KInBr₂ in #62 by r²SCAN+rVV10 => atomic volume 32.8 Å3/atom
FeOCl·2H₂O in #59 by r²SCAN+U+rVV10 => magnetization M 0.00 μ_B/atom
iron difluoride in #122 by r²SCAN+U => maximum local magnetic moment 3.36 μ_B, μ_0M_s 0.00 T, min(E_non-FM) − EFM -19 meV per magnetic atom; vs observed: FeF2 (amorphous): saturation moment per atom = 1.3 μB (film, approximate; saturated at high field, below 21 K, magnetization); FeF2 (rutile, P42/mnm): ordered moment = 3.93 μB (single crystal, for Fe, high-energy nonresonant magnetic x-ray diffraction)
K₂Zr(PO₄)₂ in #147 by r²SCAN+rVV10 => atomic volume 15.8 Å3/atom
TiNb₆Be in #200 by r²SCAN => atomic volume 17.1 Å3/atom
FeTcI6 in Pm by r²SCAN+rVV10 => ρ_calc 5.19 g/cm^3, energy above the convex hull of competing phases 22 meV per atom, cohesive energy 2.78 eV per atom
arsenious oxide in #160 by rev-vdW-DF2 => E_f -1.20 eV per atom; vs observed: As2O3 (phase not stated): formation enthalpy = -157 kcal/mol, or -1.362 eV/atom (298 K)
Li₃F₅ in #84 by PBE => ρ_calc 2.28 g/cm^3, energy above the convex hull of competing phases 39 meV per atom, cohesive energy 3.50 eV per atom
V₂IrB₂ in #65 by r²SCAN => atomic volume 10.0 Å3/atom
LiVS2 in P-3m1 by PBE => magnetization M 0.00 μ_B/atom
Mn₂CoCuSb₂ in #129 by r²SCAN (remark: the magnetic order is undecided) => maximum local magnetic moment 4.14 μ_B, μ_0M_s 0.09 T, absolute value of the spin polarization at EF 6 %, min(E_non-FM) − EFM -13 meV per magnetic atom
Ni2SiP in Pmn21 by r²SCAN => E_f -0.44 eV per atom
NaAlB2O5 in P21 by r²SCAN => E_f -2.71 eV per atom
CsMnF2 in Cmcm by r²SCAN+U => E_f -2.19 eV per atom
Pu2Pt3Au in R-3m by PBE => ρ_calc 17.80 g/cm^3, energy above the convex hull of competing phases 40 meV per atom, cohesive energy 5.12 eV per atom, density of states at the Fermi energy 3.09 per eV per atom
CsKP3 in Fmmm by LAK => ρ_calc 2.79 g/cm^3, energy above the convex hull of competing phases 8 meV per atom